First-principles data

InAlHg4Sr2Si2 (C2)
functional: hybrid DFT (HSE06)
ΔEf: -0.28 eV/atom

Ag2Au (C2/m)
functional: HISS
theoretical Eg: 0.00 eV

Pt2YCa (P4/mmm), -0.75% uniaxial strain along [001]
functional: DFT (r2SCAN)
minimum optical phonon frequency ω_min at the Γ point (imaginary modes negative): 71.82 cm^-1

CuNiTe (F-43m), at 10 GPa
functional: hybrid DFT (HSE06)
volume per atom: 15.3 Å³/atom

CoFeNbSi (F-43m)
functional: r2SCAN+rVV10
ΔEf: -0.36 eV/atom

kesterite ZnAg2SiS4
functional: DFT (r2SCAN)
CBM effective mass: 0.22 m_e

YLiS2 (I-42d)
functional: r2SCAN+rVV10
ΔEf: -1.94 eV/atom

GaInMn6C2 (Fm-3m)
functional: DFT (r2SCAN)
remark: without LO-TO splitting
highest phonon wavenumber at q = 0 (without LO–TO splitting): 627 cm^-1

Cu2NbHfSi4 (P4mm)
functional: DFT (PBEsol)
C33: 239.0 GPa
C44: 131.6 GPa
VRH Poisson's ratio: 0.225
longitudinal acoustic velocity (polycrystalline average): 6.429 km s⁻¹
transverse elastic wave velocity in the polycrystal: 3.831 km s⁻¹
θD^el: 520.6 K

MoW2Ta (Pm)
functional: optB86b-vdW
mean density of states in a window of roughly ±0.2 eV centred on EF: 0.388 states/eV per atom
average electron speed at the Fermi level: 7.576 10⁵ m/s

MoHfN2 (P-6)
functional: DFT (r2SCAN)
ΔEf: -1.17 eV/atom

Nb6ReAl (Pm-3)
functional: PET-MAD-S 1.6 (machine-learned potential)
minimum optical phonon frequency ω_min at the Γ point (imaginary modes negative): 97.86 cm^-1

RbKAuAs (P21/m)
functional: optB88-vdW
bulk modulus B0: 22 GPa

zinc-blende InN
functional: r2SCAN50
volume per atom: 15.0 Å³/atom
experiment: InN (P63mc): volume 15.39 Å³/atom (diffraction)

TaV2 (I4/mmm), on the lattice of ZrV2
functional: DFT (r2SCAN)
in-plane ρλ product: 4.816 10⁻¹⁶ Ω m²
c-axis resistivity scaling figure of merit (ρ0λ): 9.747 10⁻¹⁶ Ω m²

Al3BNP3 (Cm)
functional: evGW@r2SCAN
theoretical Eg: 1.43 eV